DFT-r2SCAN predicts that a neutral Sn-on-Si antisite (next to 1 Ge and 3 Si) in Sn6GeSi3 (R3m) (30-atom cell) (remark: doubtful) has a D(E) averaged from about 0.4 eV below to about 0.4 eV above EF of 0.110 states/eV per atom.

PBE0-1/3 predicts that In6Al3GaP10 (Pm) (remark: doubtful: it includes the strain energy of another functional's geometry) has a mixing energy relative to In3Al2P5 and In3Ga2P5 in the R3m structure of 0.124 meV per atom.

r2SCAN+rVV10 gives the Ge2PbSr2 (100) surface (Cmmm) (6.0-Å-thick slab) a work function Φ of 3.41 eV.

AM05 gives the (11-20) surface of InGa3PAs3 (R3m) (6.1 Å film) a theoretical smallest valence-to-conduction band gap at the same k-point of 0.654 eV.

WC gives Al2Cu2Pt3 (R3m) (remark: doubtful: it includes the strain energy of another functional's geometry) a heat of formation of -0.32 eV per atom.

r2SCAN+rVV10 predicts that cadmium replacing indium (Cd_In) (site 2 of 4) in CuIn5Ni6 (P-6m2) (1 in every 15 substituted) has a substitution energy E_sub of 0.52 eV.

DFT-HSE06 gives oxygen replacing fluorine (O_F) in ReO3-type F3Ti (1 in every 24 substituted) a D(E) averaged from about 0.4 eV below to about 0.4 eV above EF of 0.101 states/eV per atom, a spin polarization near the Fermi level of 100 %, a net spin magnetisation per cell of 7 μ_B and a largest atomic spin magnetic moment of 0.791 μ_B.

DFT-PBEsol gives the O5Sc6 (010) surface (C2/m) (4.7-Å-thick slab) a D(E) averaged from about 0.2 eV below to about 0.2 eV above EF of 0.717 states/eV per atom.

DFT-r2SCAN gives Zr4Fe3RuCo16 (P-43m) a volume of 12.8 Å3/atom.

DFT-r2SCAN predicts that Cu substituting for Al in WAl12 (Im-3) (1 in 48) (remark: doubtful) has a substitution energy E_sub of 0.50 eV.

DFT-PBEsol gives gallium replacing zinc (Ga_Zn) in Ir3Zn (I4/mmm) (1 in every 8 substituted) a substitution energy E_sub of -0.42 eV.

vdW-DF3-opt2 gives the (110) surface of Ti5In4Ga (P4/mmm) (8.3 Å film) (remark: doubtful: it includes the strain energy of another functional's geometry) a surface energy of 1.47 J/m^2.

DFT-r2SCAN predicts that the (100) surface of Sc3SnO (P4/mbm) (9.2 Å film) has an average nearest-neighbor distance ⟨dNN⟩ of 2.316 angstrom, a film thickness measured between the outermost atomic centers of 8.572 angstrom and a minimum distance between any two atoms of 2.011 angstrom.

DFT-PBEsol gives the HfPdTaTi (110) surface (P4mm) (4.6-Å-thick slab) a surface energy of 2.05 J/m^2.

DFT-PBEsol predicts that the (010) surface of AgSn5 (Cmmm) (7.3 Å film) has a work function Φ of 4.01 eV.

DFT-HSE06 gives the CuKTe (11-20) surface (P63/mmc) (11.0-Å-thick slab) an average nearest-neighbor distance ⟨dNN⟩ of 2.788 angstrom, a film thickness measured between the outermost atomic centers of 9.277 angstrom and a minimum distance between any two atoms of 2.436 angstrom.

HISS+SOC gives the orthorhombic CsMnO4 (001) surface (11.9-Å-thick slab) a theoretical band-gap energy of 4.17 eV.

DFT-r2SCAN gives Se substituting for P (next to 4 In) in In4GaP4As (I-4m2) (1 in 12) a cell parameter a of 4.167 angstrom, a lattice parameter c of 29.49 angstrom, an average bond length at the dopant site (4 nearest neighbors) of 2.722 angstrom and a volume change per atom of 1.939 %.

DFT-PBEsol predicts that Hf4Zr4CN (C2/m) has a heat of formation of -0.60 eV per atom.

HISS gives Al3Au4Ti4Tl (P-43m) an average electron effective mass of 0.63 m_e.

r2SCAN+SOC predicts that the CuHfPt2 (100) surface (I4/mmm) (5.9-Å-thick slab) has a D(E) averaged from about 0.2 eV below to about 0.2 eV above EF of 0.796 states/eV per atom.

DFT-PBEsol predicts that the AlIn4P5 (100) surface (I-4m2) (4.1-Å-thick slab) has a surface energy of 0.61 J/m^2.

DSH predicts that germanium replacing boron (Ge_B) in BCa3O3P (P63/mmc) (1 in every 6 substituted) has a theoretical largest Eg near the Fermi energy of 1.915 eV, a theoretical energy gap between occupied and unoccupied states of 1.545 eV, a net spin magnetisation per cell of 1 μ_B and a largest atomic spin magnetic moment of 0.114 μ_B.

DFT-HSE06 predicts that the As2In5N2Sb (010) surface (Cm) (8.0-Å-thick slab) (remark: doubtful: it includes the strain energy of another functional's geometry) has a surface energy of 0.41 J/m^2.

DFT-r2SCAN gives NbNi5 (F-43m) a D(E) averaged from about 0.4 eV below to about 0.4 eV above EF of 0.887 states/eV per atom.

r2SCAN+D3(BJ) predicts that Mo2S6Se2TaV (Pm) has a Ta–neighbour distance averaged over the 6 closest atoms of 2.441 angstrom and a V–neighbour distance averaged over the 6 closest atoms of 2.394 angstrom.

rVV10 gives niobium replacing mercury (Nb_Hg) in alpha-HgS (1 in every 12 substituted) (remark: doubtful) a substitution energy E_sub of -0.10 eV.

OFR2 gives chromium at a substitutional site (Cr_Ni) in Ni (Fm-3m) (1 in every 27 substituted) (remark: doubtful) a net spin magnetisation per cell of 17.91 μ_B.

DFT (LDA) predicts that AgAsNa2S4 (Pmn21) (remark: doubtful: it includes the strain energy of another functional's geometry) has a heat of formation of -0.54 eV per atom.

SCAN predicts that CsH2N (P21/m) (remark: doubtful: it includes the strain energy of another functional's geometry) has a heat of formation of -0.43 eV per atom. Experimentally, CsH2N (P4/nmm) has a formation enthalpy of -118.4 kJ/mol (powder, 298.15 K, National Bureau of Standards selected thermochemical value).

DFT-PBEsol gives AsBiSb2U2 (P-4m2) a net spin moment of 0.57 μB/atom.

HISS predicts that the Se2Ti (001) surface (Fd-3m) (12.6-Å-thick slab) has a theoretical smallest valence-to-conduction band gap at the same k-point of 0.514 eV. When Se2Ti (P-3c1) is measured, the band gap is 0.11 eV (film, 2 layers, 10 K, ARPES).